Simulation summary

| formula | symmetry | system | method | remark | result | observed |
|---|---|---|---|---|---|---|
| CdZnO2 | Pna21 | (010) surface, 10.3 Å film | DFT (r2SCAN) | - | EA 4.96 eV | - |
| Sr2Au4InSi3 | P-4m2 | platinum on the gold site (Pt(Au)) (site 1 of 3), 25% Pt substitution | WC | - | electronic density of states near the Fermi level (within about 0.4 eV) 0.425 states/eV per atom | - |
| UCuBi2 | P4/nmm | (1 0 0) surface plane, 9.0 Å thick film | hybrid DFT (HSE06) | not the ground state | workfunction 3.94 eV | - |
| moissanite-6H (SiC) | - | gold on the silicon site (Au(Si)) (site 3 of 3), substitution level 1/24 | DFT (PBEsol) | doubtful: the moment doesn't fit the electron count, so bands are partly filled on this k-mesh | calculated widest band gap in the vicinity of the Fermi level 0.573 eV; calculated electronic gap between occupied and empty levels 0.000 eV | undoped SiC (α (mainly 6H), P63mc): band gap 2.86 eV (298 K) |
| Ti7VSi8 | Pmmm | Al substituting for Si (next to 4 Si, 7 Ti and 1 V), 1 in 16 | optPBE-vdW | - | electronic density of states near the Fermi level (within about 0.4 eV) 0.645 states/eV per atom | - |
| Sc4Cu2GaAl | R-3m | lead on the aluminum site (Pb(Al)), substitution level 1/4 | DFT (PBEsol) | - | electronic density of states near the Fermi level (within about 0.4 eV) 0.736 states/eV per atom | - |
| Zr5Se7O | R3m | - | DFT (r2SCAN) | - | average volume per atom 23.4 Å^3/atom | - |
| Y4AgAl3 | P4/mmm | (1 1 0) surface plane, 10.0 Å thick film | hybrid DFT (HSE06) | - | electronic density of states near the Fermi level (within about 0.2 eV) 0.481 states/eV per atom | - |
| HfNbSn2S8 | Pm | - | rVV10 | - | average volume per atom 22.7 Å^3/atom | - |
| FeCoNi2 | P-3m1 | (11-20) surface plane, 6.2 Å thick film | hybrid DFT (HSE06) | - | largest on-site spin moment 3.463 μ_B | - |
| Ti2Sn | P6_3/mmc | magnesium on the titanium site (Mg(Ti)) (11-fold site), substitution level 1/24 | DFT (PBEsol) | - | substitution energy E_sub 1.00 eV | - |
| Ga2Al3BAs6 | Pm | neutral vacancy on the gallium sublattice (V(Ga)) (site 1 of 2), 24-site supercell | hybrid DFT (HSE06) | - | calculated electronic gap between occupied and empty levels 0.000 eV | - |
| Ca3Y3AsP2S3 | Cm | - | DFT (r2SCAN) | - | formation energy from the elements -2.09 eV per atom | - |
| Pd2SbTe3 | P-3 | neutral tellurium self-interstitial (Te(i)), 36-site supercell | SCAN | - | electronic density of states near the Fermi level (within about 0.4 eV) 0.507 states/eV per atom | - |
| CoNi2Sn4 | C2/m | (110) surface, 7.6 Å film | HSEsol+SOC | doubtful: it includes the strain energy of another functional's geometry | surface energy 1.45 J m-2 | - |
| BaFeNiP2 | C2 | neutral vacancy on the barium sublattice (V(Ba)), 30-site supercell | DFT (r2SCAN) | - | mean radial shift ⟨Δr⟩ of the defect's first neighbours (negative if inward) -0.003 Å; displacement d_max of the most displaced host atom 0.252 Å | - |
| SrPdIn | Pnma | (0 0 1) surface plane, 16.9 Å thick film | DFT (r2SCAN) | - | electronic density of states near the Fermi level (within about 0.2 eV) 0.577 states/eV per atom | - |
| WSSe | Pnnm | neutral vacancy on the tungsten sublattice (V(W)), 24-site supercell | DD-RSH-CAM | - | calculated widest band gap in the vicinity of the Fermi level 0.311 eV; calculated electronic gap between occupied and empty levels 0.311 eV | WSSe (P3m1): optical gap 1.9 eV (film, 1 layer, 0 K, photoluminescence) |
| monoclinic InVO4 | C2/m | - | hybrid DFT (HSE06) | - | unit-cell edge length a 10.29 Å; unit-cell edge length b 9.426 Å; lattice constant c 7.042 Å | a = 10.271, b = 9.403, c = 7.038 Å (powder X-ray diffraction, on the paper's own axes) |
| Sr2Au | Pnnm | (0 0 1) surface plane, 4.5 Å thick film | DFT (r2SCAN) | - | electronic density of states near the Fermi level (within about 0.2 eV) 0.852 states/eV per atom | - |
| Mg2Sn3ZnO6 | Pm | neutral vacancy on the magnesium sublattice (V(Mg)) (site 1 of 2), 24-site supercell | optPBE-vdW | doubtful | net spin magnetic moment per cell 0.369 μ_B; largest on-site spin moment 0.031 μ_B | - |
| Hf3VN4 | R-3m | - | DFT (PBEsol) | - | electronic density of states near the Fermi level (within about 0.4 eV) 0.459 states/eV per atom | - |
| PtPd3Cu3 | R-3 | (10-11) surface plane, 11.0 Å thick film | hybrid DFT (HSE06) | - | workfunction 4.95 eV | - |
| Mg4SeTe3 | R3m | bismuth on the selenium site (Bi(Se)), substitution level 1/4 | DFT (PBEsol) | - | net spin magnetic moment per cell 1.001 μ_B; largest on-site spin moment 0.290 μ_B | - |
| Mg2TaN3 | Cmc2_1 | (1 0 0) surface plane, 10.1 Å thick film | SevenNet-l3i5 (machine-learned potential) | - | surface energy 1.12 J m-2 | - |
| Ni7Sn8 | P2/m | neutral Sn interstitial, 30-atom cell | DFT (r2SCAN) | - | displacement d_max of the most displaced host atom 2.252 Å | - |
| B8C4SeS3 | C2 | - | hybrid DFT (HSE06) | - | average distance between S and its 4 nearest neighbours 1.964 Å; average distance between Se and its 4 nearest neighbours 2.021 Å | - |
| ThCdNAs | R-3m | neutral vacancy on the arsenic sublattice (V(As)), supercell size: 32 atoms, reference: pure elements | DFT (PBEsol) | doubtful | formation energy E_f 1.63 eV | - |
| D022 VPd3 | I4/mmm | Mo substituting for V, 1 in 8 | r²SCAN+D3(BJ)-ATM | - | electronic density of states near the Fermi level (within about 0.4 eV) 0.843 states/eV per atom; near-E_F spin polarization 36.07 %; largest on-site spin moment 1.644 μ_B | - |
| TaPd2Cu | P4/mmm | - | r²SCAN+SOC | - | formation energy from the elements -0.25 eV per atom | - |
| Fe3Ir8 | C2/m | (1 0 0) surface plane, 4.1 Å thick film | hybrid DFT (HSE06) | - | calculated E_gap 0.00 eV | - |
| Rh2Ni3 | - | (001) film, about 13 Å thick ({110} on the underlying cubic axes), with Cu for the outermost Ni | hybrid DFT (HSE06) | - | electronic density of states near the Fermi level (within about 0.2 eV) 0.362 states/eV per atom; near-E_F spin polarization -26.92 %; largest on-site spin moment 1.158 μ_B | - |